Simulation summary

* LiTiNO (space group Pmmn): SCAN+rVV10 (remark: doubtful: the cell isn't fully relaxed) formation energy per atom -2.4 eV per atom
* B2 CaPd: BLYP atomic volume 23 Å3/atom
* Mg2SiO4 (space group I-42d), at 3 GPa: PET-OMAD-S (machine-learned potential) atomic volume 11 Å3/atom [observed: Mg2SiO4 (Pnma) at ambient pressure: volume 10.37 Å³/atom (295 K, diffraction)]
* YCoSi (space group P4/nmm): PET-OMat-S (machine-learned potential) atomic volume 17 Å3/atom
* Tl<sub>2</sub>Ga<sub>2</sub>S<sub>2</sub>TeSe (space group Pm): r2SCAN (remark: doubtful: it relaxed to a cell whose proportions differ from the given one's by over 8%) atomic volume 27 Å3/atom
* MgCu<sub>4</sub>Te<sub>2</sub>Se<sub>3</sub> (space group P1): AM05 calculated band gap E<sub>g</sub> 0.0 eV
* Sc<sub>3</sub>SbS<sub>3</sub> (space group Cm): HSE06 calculated direct gap E<sub>g</sub>,dir 2.006 eV
* TiPd<sub>2</sub>Zn (space group P4/mmm): vdW-DF-cx atomic volume 15 Å3/atom
* Ta<sub>2</sub>Rh<sub>2</sub>In (space group I4/mmm): r2SCAN lattice parameter a 3.134 angstrom, unit-cell parameter c 17.19 angstrom, volumetric mass density 13.43 g/cc, average nearest-neighbour interatomic distance 2.717 angstrom, mean nearest-neighbour (NN) distance of tantalum for a coordination number of 14 2.960 angstrom
* Ni2CuAl (space group P4/mmm): PBEsol elastic constant C<sub>13</sub> 163.7 GPa, elastic constant C<sub>33</sub> 240.8 GPa, elastic constant C<sub>44</sub> 142.4 GPa, unscreened plasma energy averaged over polarisation directions 3.895 eV, intraband plasma frequency ω<sub>p</sub> (E ∥ ab) 3.358 eV, bare c-axis plasma frequency ω<sub>p</sub>,c 4.793 eV
* HfCo<sub>2</sub>Cu (space group P4/mmm): MACE-MPA-0 (machine-learned potential) formation energy per atom -0.2 eV per atom
* ZrSe<sub>2</sub> (space group P2<sub>1</sub>/m): r2SCAN Debye temperature (elastic) 270.5 K
* SrHg<sub>2</sub>Al<sub>2</sub> (space group I4/mmm): MS-PBEl calculated band gap E<sub>g</sub> 0.0 eV
* Al2S2Te (space group I41md): AK13 m<sub>h</sub>* (harmonic average over directions) 3.067 m₀
* TaRh (space group P4/mmm): r2SCAN atomic volume 16 Å3/atom
* AlP (space group P4<sub>2</sub>/mnm), biaxial ε<sub>∥</sub> = +0.5%, (100) plane: RS-DDH calculated direct gap E<sub>g</sub>,dir 2.526 eV [observed: unstrained AlP (F-43m): smallest direct gap 3.6 eV (298 K, at zone centre)]